When PtNiGe2 in No. 26 (+2.4% biaxial strain parallel to (001)) is calculated with MACE-MPA-0 (machine-learned potential), the strain energy per atom is 6.817 meV per atom and the mean biaxial stress (tension positive) is 2.908 GPa.
We ran rev-vdW-DF2 on MoSSe in No. 187 (under uniaxial strain of +3% in the [11-20] direction) and found that its V/N is 19.4 Å³ per atom.
We ran revPBE on 2H-gallium arsenide (remark: doubtful: the gap is so narrow that the bands may be crossed or inverted) and found that its calculated lowest direct bandgap is 0.081 eV. As measured, GaAs (cubic, F-43m) has a band gap of 1.42 eV (direct).
When bütschliite K2CaC2O6 (-2% biaxial strain parallel to (10-10)) is calculated with DFT (LDA), the V/N is 12.6 Å³ per atom. When unstrained K2CaC2O6 (R-3m) is measured, the volume is 13.76 Å³/atom (diffraction).
When Mn2Ni4ZnGe in No. 12 is calculated with MACE-MPA-0 (machine-learned potential), the lowest zone-center optical phonon frequency (negative if imaginary) is 104.6 cm-1.
When Zr4CN3 in Cmmm (-0.75% biaxial strain in the (001) plane) is calculated with DFT-PBE, the V/N is 12.3 Å³ per atom.
When Al3NAs2 in I-4m2 is calculated with PW91, the K0 is 87 GPa.
We ran DFT-PBEsol on MnFeNi6 in No. 65 (+1.5% biaxial strain parallel to (001)) and found that its unit cell dimension a is 7.104 Å, its b-axis lattice constant is 14.21 Å, its c-axis length is 3.442 Å, its ρ is 8.849 g cm⁻³, its average nearest-neighbor distance is 2.459 Å and its minimum first-shell coordination distance d_min of Mn is 2.469 Å.
We ran PBEsol+D3 on aluminum nitride and found that its calculated E_gap is 4.18 eV. When it is measured, the band gap is 6.0 eV (direct).
We ran SevenNet-l3i5 (machine-learned potential) on AlCu in P-6m2 (+0.8% biaxial strain in the (0001) plane) and found that its lowest zone-center optical phonon frequency (negative if imaginary) is 170.8 cm-1.
When Ge3Si in No. 156 (+5.4% shear deformation between [1-100] and [0001]) is calculated with PET-OMAD-S (machine-learned potential), the lowest zone-center optical phonon frequency (negative if imaginary) is 57.73 cm-1.
When Ru3Pt in Pm-3m is calculated with PET-OMAD-S (machine-learned potential), the vL (polycrystal) is 6.189 km s⁻¹, the vt (polycrystal) is 3.654 km s⁻¹ and the Debye temperature from elastic constants is 503.7 K.
When InGaS2 in P-6m2 is calculated with PBE0@PBE, the calculated lowest direct bandgap is 2.471 eV.
We ran SCAN on Pd2Ag7Cu3Sn4 in No. 6 (remark: doubtful: it includes the strain energy of another functional's geometry) and found that its enthalpy of formation is -0.04 eV per atom.
We ran MACE-MPA-0 (machine-learned potential) on yttrium niobate in No. 65 (at 4.5 gigapascals) (remark: without LO-TO splitting) and found that its highest optical phonon frequency at Γ is 767 cm-1. In the lab, YNbO4 (M fergusonite (monoclinic), C2/c) at ambient pressure shows a highest zone-centre phonon of 815 cm⁻¹ (powder, Raman-active modes only, Raman spectroscopy).
When Ga3AlAs4 in Amm2 is calculated with GW (G0W0 from PBE), the calculated E_gap is 1.12 eV. In the lab, Ga0.75Al0.25As (alloy, F-43m) shows a band gap of 1.81 eV (film, 300 K, direct, reflectivity).